First-principles data

Calculations on La₃RhPdPtSn₃ (space group P6̄) with r²SCAN yield a bulk elastic modulus of 96 GPa.
Calculations on Pd₂NbIn (space group P4/mmm) with r²SCAN yield a bulk elastic modulus of 165 GPa.
Calculations on Ti3Co2In (space group P4/mmm) with r²SCAN yield a bulk elastic modulus of 130 GPa.
Calculations on Ag₈AlSn₂ (space group P1̄) with r²SCAN yield a bulk elastic modulus of 90 GPa.
With r²SCAN, we obtain for LaBiO₃ (space group R3c) a bulk elastic modulus of 45 GPa.
With r²SCAN, we obtain for Sn₃W(PO₄)₆ (space group R3) a bulk elastic modulus of 58 GPa.
Calculations on SmCuPb (space group P6₃/mmc) with r²SCAN yield a bulk elastic modulus of 73 GPa.
With r²SCAN, we obtain for calcium indate (CaIn₂O₄) (space group Cmcm) a bulk elastic modulus of 154 GPa.
With r²SCAN, we obtain for AlGe (space group Imm2) a bulk elastic modulus of 67 GPa.
With r²SCAN, we obtain for La₂AgAl₂ (space group C2/m) a bulk elastic modulus of 49 GPa.
With r²SCAN, we obtain for cubic K₂Sn₂O₃ a bulk elastic modulus of 27 GPa.
With r²SCAN, we obtain for Mg₂ZrZn₆ (space group P6/mmm) a bulk elastic modulus of 79 GPa.
With r²SCAN, we obtain for aluminum tantalate (AlTaO₄) (space group C2/m) a bulk elastic modulus of 202 GPa.
Calculations on K₂Al₂O₃F₂ (space group C2/m) with r²SCAN yield a bulk elastic modulus of 46 GPa.
With r²SCAN, we obtain for AlTa₂O₆ (space group P4₂/mnm) a bulk elastic modulus of 259 GPa.
With r²SCAN, we obtain for lanthanum vanadate (LaVO₄) (space group I4₁/a) a bulk elastic modulus of 135 GPa. Measurements on LaVO4 (P21/c) find a bulk modulus of 99 GPa (equation of state).
With r²SCAN, we obtain for CaCu₄ZnGa₂ (space group R3̄m) a bulk elastic modulus of 81 GPa.
Calculations on C₁₆H₁₁AgF₂N₃O₂P (space group P1̄) with r2SCAN+rVV10 yield a bulk elastic modulus of 22 GPa.
Calculations on NiPdGe₂ (space group Pmc2₁) with r²SCAN yield a bulk elastic modulus of 143 GPa.
Calculations on Co₂Pd₂Pt₅ (space group P1̄) with r²SCAN yield a bulk elastic modulus of 216 GPa.
With r²SCAN, we obtain for Lu3Os (space group Pnma) a bulk elastic modulus of 78 GPa.
With r²SCAN, we obtain for TaNb2As (space group I-4) a bulk elastic modulus of 203 GPa.
Calculations on Cu₂Al₆O₅(BO₃)₄ (space group Cm) with r²SCAN yield a bulk elastic modulus of 134 GPa.
With r²SCAN, we obtain for ullmannite-type PdSbS a bulk elastic modulus of 95 GPa.
Calculations on La8CoRh2 (space group C2/m) with r²SCAN yield a bulk elastic modulus of 26 GPa.
Calculations on lammerite (copper(II) arsenate) with r²SCAN yield a bulk elastic modulus of 110 GPa.
Calculations on CaW₂B₆ (space group Immm) with r²SCAN yield a bulk elastic modulus of 237 GPa.
Calculations on Pt₅AlSb (space group P4/mmm) with r²SCAN yield a bulk elastic modulus of 204 GPa.
Calculations on Ba₂ZnGa₂ (space group Immm) with r²SCAN yield a bulk elastic modulus of 32 GPa.
With r2SCAN+rVV10, we obtain for Bi₄SiSe₇ (space group P3̄m1) a bulk elastic modulus of 36 GPa.
With r²SCAN, we obtain for Ti₂Mn₄Al₃C₃ (space group C2/c) a bulk elastic modulus of 126 GPa.
With r²SCAN, we obtain for CuNiS2 (space group Cmc21) a bulk elastic modulus of 88 GPa.